DFT results

CsLiMnTe2 (No. 119); PBEsol (remark: not the ground state); Debye temperature from elastic constants 174.6 K
Sc3ZrCu2 (P4/mmm); PET-OMat-S (machine-learned potential); single-crystal elastic constant C44 51.78 GPa; isotropic Poisson ratio (VRH) 0.292; isotropic aggregate V_P 5.034 km/s; transverse acoustic velocity v_T in polycrystalline form 2.728 km/s; Debye temperature from elastic constants 337.8 K
akimotoite (MgSiO3) (R-3); r2SCAN (remark: without LO-TO splitting); maximum zone-center phonon frequency (no LO-TO splitting) 800 cm⁻¹ [lab value: highest zone-centre phonon 802 cm⁻¹ (powder, 293 K, Raman spectroscopy)]
NaLiS (No. 216); HSEsol; calculated E_g (direct) 4.056 eV
Rb2LiAlF6 (No. 225); PBEsol; total (electronic + ionic) dielectric constant 11
MgCd5S6 (No. 8), -3.6% (010) biaxial strain; PET-MAD-S 1.6+D3(BJ) (machine-learned potential); cell volume per atom 24 A^3/atom
K6AgAuO2 (P-6m2); PBEsol; electron effective mass m* 0.70 m0
Ga2Te3 (I41md); r2SCAN; a 7.747 Å; cell parameter along the c axis 11.91 Å; volumetric mass density 4.853 g/cm^3; average distance from each atom to its closest neighbor 2.603 Å; minimum first-shell distance around Te 2.584 Å; longest Te–neighbour distance in the first coordination sphere 2.683 Å [lab value: Ga2Te3 (zinc blende, F-43m): density 5.57 g/cm³]